PET-OMat-S (machine-learned potential) gives indium tin bismuth antimonide (In2Sn2BiSb) (P-4m2, tetragonal) an excess enthalpy over a mechanical mixture of F-43m InSnBi and F-43m InSnSb of 5.527 meV atom⁻¹.
HSE gives a (001)-oriented film of SrPd5Bi2 intermetallic (with a thickness of about 12 Å, orientation given in the ordered crystal's own axes) an electronic DOS in a window of about ±0.2 eV centered on the Fermi energy of 0.406 states/eV per atom.
SG4 predicts that a (100) slab of Ca2Sc2Sb2P (I4/mmm, tetragonal) (9.7 Å slab) has an electronic DOS in a window of about ±0.2 eV centered on the Fermi energy of 0.718 states/eV per atom.
Measurements on TiO2 (Pbcn) find a band gap of 3.18 eV (powder, nanostructure, valence-loss EELS and UV-VIS diffuse reflectance). HSE gives a copper dopant on a titanium site in titanium dioxide-II (Pbcn, orthorhombic) (1/8 substitution) a calculated widest DOS gap near the Fermi level EF of 2.084 eV, a calculated HOMO-LUMO gap of 0.733 eV, a total magnetic moment per cell of 1 μB and a maximum site-projected spin moment of 0.493 μB.
r²SCAN gives Cd substituting for Ag (site 1 of 2) in Rb2Ag2GeS4 (C2/c) (1 in 8) a substitution energy of 0.82 eV.
r²SCAN gives cobalt palladium antimonide (CoPd6Sb) (P4/mmm, tetragonal) a magnetization M of 0.42 μ_B/atom.
PBEsol+DMFT predicts that a neutral chlorine vacancy defect (next to 2 Mg and 1 V) in magnesium vanadium chloride (MgV2Cl6) (C2/m, monoclinic) (supercell size: 27 atoms) (remark: not the ground state) has a largest long-lived d-shell local moment in the paramagnetic state of 3.860 μB and a max. instantaneous d moment of 3.908 μB.
HSE predicts that francium antimonide (Fr2Sb3) (Fmmm, orthorhombic) has a heat of formation of -0.37 eV/atom.
r²SCAN predicts that an iodine dopant on a bromine site in BaHOBr (Pnma, orthorhombic) (1/8 substitution) has a calculated widest DOS gap near the Fermi level EF of 4.965 eV and a calculated HOMO-LUMO gap of 4.965 eV.
r²SCAN+SOC gives a (100) slab of potassium thallium sulfide (KTlS) (P21/m, monoclinic) (5.6 Å slab) a surface energy of 0.20 J m-2.
r²SCAN gives RbP2H3O6 (P-1) an a-axis length of 7.270 Å, a cell parameter along the b axis of 7.348 Å and a lattice constant c of 7.617 Å.
r²SCAN gives scandium tantalate (I41/a, tetragonal) (remark: doubtful: it includes the strain energy of another functional's geometry) a heat of formation of -3.45 eV/atom.